Simulation summary

HSE06 gives Pt4CsO8 [C2/m] a calculated bandgap energy of 2.0 eV. HSE06 gives antifluorite Be2C a calculated bandgap energy of 1.9 eV. DD-r2SCANH with spin-orbit coupling predicts that AgNbO3 [Pm-3m] has a calculated bandgap energy of 2.9 eV. Measurements on AgNbO3 (Pbcm) find a band gap of 2.8 eV (polycrystal, UV-vis absorption). HSE06 predicts that double perovskite AgCs2AsCl6 [Fm-3m] has a calculated bandgap energy of 2.1 eV. HSE06 predicts that ordered Mg2.5Zn0.5N2 [Pmmn] has a calculated bandgap energy of 2.1 eV. r2SCAN gives Ba4P [R-3m] a calculated bandgap energy of 0.0 eV. r2SCAN+U gives Ca4FeAl5Si6O26H2 [Pm] a calculated bandgap energy of 2.8 eV. HSE06 predicts that CoLaN3 [C2/m] has a calculated bandgap energy of 1.4 eV.